Compound & Space group & System & Method & Remark & Result & experimental value \\
\hline
monoclinic La$_{2}$MoN$_{3}$ (lanthanum molybdenum nitride) & C2/m, #12 & - & r²SCAN & - & D$_{calc}$ 7.22 g cm⁻³; cohesive energy of the solid 5.91 eV/atom; total density of states (TDOS) at E$_{F}$ 0.372 per eV per atom & - \\
Cu2MgSiS4 & Pmn21 & - & HSEsol & - & atomic volume 18.4 Å3/atom & volume 18.83 Å³/atom (293 K, diffraction) \\
α′-Ag$_{3}$In & Pm-3m, #221 & - & r²SCAN & - & D$_{calc}$ 9.92 g cm⁻³; decomposition energy ΔE$_{d}$ (compound minus competing phases) 13 meV/atom; cohesive energy of the solid 2.79 eV/atom; total density of states (TDOS) at E$_{F}$ 0.29 per eV per atom & - \\
monoclinic B$_{2}$Ba$_{2}$CdO$_{6}$ & C2/m, #12 & - & r²SCAN & - & D$_{calc}$ 5.58 g cm⁻³; decomposition energy ΔE$_{d}$ (compound minus competing phases) -28 meV/atom; cohesive energy of the solid 5.84 eV/atom & - \\
orthorhombic Sr$_{2}$CeO$_{4}$ (strontium cerium oxide) & Pbam, #55 & - & r2SCAN+rVV10 & - & energy of the self-trapped hole level above the valence band maximum 0.94 eV; STH binding energy 0.38 eV & - \\
cubic Sr$_{2}$HoTaO$_{6}$ (strontium holmium tantalum oxide) & Fm-3m, #225 & - & r²SCAN & - & electronic contribution to the dielectric constant from r2SCAN 4.04 & - \\
tetragonal Ta$_{4}$NiAl intermetallic & P4/mcc, #124 & (221) slab, no spin & r²SCAN & - & workfunction 4.24 eV & - \\
Tm3Au3Bi4 & I-43d & - & the study of doping limits (r2SCAN, against HSE06's band edges) & - & n-type doping limit below the conduction band minimum -0.08 eV; p-type pinning level E$_{pin}$ − E$_{VBM}$ -0.26 eV & - \\
SrMg8Hg3Se12 & P1 & (4-11) surface & r²SCAN & - & surface formation energy 0.42 J m⁻² & - \\
orthorhombic AsSTb & Pnma, #62 & - & r²SCAN & - & elongation of the crystal's equilibrium form 1.09; degree of flatness of the equilibrium particle shape 1.214; surface area fraction of the dominant form on the equilibrium crystal shape 51 %; ⟨γ⟩_Wulff 0.73 J m⁻²; formation energy of a 5 nm nanoparticle -1.691 eV/atom; particle sphericity from the Wulff construction 0.90 & - \\
rhombohedral Ba$_{2}$FN & R-3m, #166 & - & r²SCAN & - & bulk modulus 52 GPa & - \\
triclinic Co$_{3}$Fe$_{4}$O$_{24}$P$_{6}$ & P-1, #2 & neutral O-site vacancy, O-rich & r2SCAN+U & - & formation energy E$_{f}$ 3.75 eV & - \\
YSc2S4 & C2/m & - & r²SCAN & - & E$_{f}$ -2.27 eV/atom & - \\
orthorhombic Nb$_{4}$As$_{3}$ (niobium arsenide) & Cmcm, #63 & (001) slab & the study of adsorption in HSE06+D4 (starting from r2SCAN's structures) & - & E$_{ads}$(H) from HSE06+D4 -1.04 eV & - \\
monoclinic MgNi$_{3}$Si$_{2}$ (magnesium nickel silicide) & C2/m, #12 & - & r²SCAN & - & shear modulus of elasticity 53 GPa; Young modulus 141 GPa & - \\
NbGa26As27 & F-43m & - & r²SCAN & - & atomic volume 22.9 Å3/atom & - \\
half-Heusler BiGdNi & - & - & r²SCAN & - & D$_{calc}$ 10.32 g cm⁻³; decomposition energy ΔE$_{d}$ (compound minus competing phases) 4 meV/atom; cohesive energy of the solid 4.37 eV/atom & - \\
BeAlB & F-43m & - & r²SCAN & - & bulk modulus 146 GPa & - \\
CaNiGa4 & Cmcm & - & DFT-LDA & - & total magnetic moment per atom 0.00 μB per atom & - \\
trigonal Y$_{2}$Ga$_{7}$ intermetallic & P-3m1, #164 & (10-10) slab & RPBE & on (10−10), next to Ga and Y & RPBE activation energy for H$_{2}$ dissociation from the gas phase 0.74 eV; RPBE energy of the H$_{2}$ dissociation transition state relative to the gas-phase molecule and clean surface 0.74 eV; RPBE energy of H$_{2}$ fragments coadsorbed on neighboring sites 0.37 eV & - \\
monoclinic MnHAsO$_{4}$·H$_{2}$O & P2$_{1}$, #4 & - & r2SCAN+U+rVV10 & - & computed direct band gap 2.95 eV; computed energy gap including spin-orbit interaction 2.61 eV & - \\
orthorhombic BO$_{6}$Sc$_{3}$ & Cmc2$_{1}$, #36 & - & HSE & - & computed direct band gap 5.63 eV & - \\
cubic Al$_{3}$S$_{3}$Se(100) surface & I-43m, #217 & - & r²SCAN & on (100), O next to Al, H to S & energy of dissociatively adsorbed H$_{2}$O with adjacent fragments, using the r²SCAN functional 0.09 eV & - \\
ScPtP & P-6m2 & (0001) surface & r²SCAN & - & surface formation energy 1.46 J m⁻² & - \\